{"compound": "KN3", "space_group": "R-3m", "experiment": "KN3 (I4/mcm): volume = 16.62 Å³/atom (diffraction)", "method": "DFT (LDA)", "mean atomic volume [Å3/atom]": 18.3}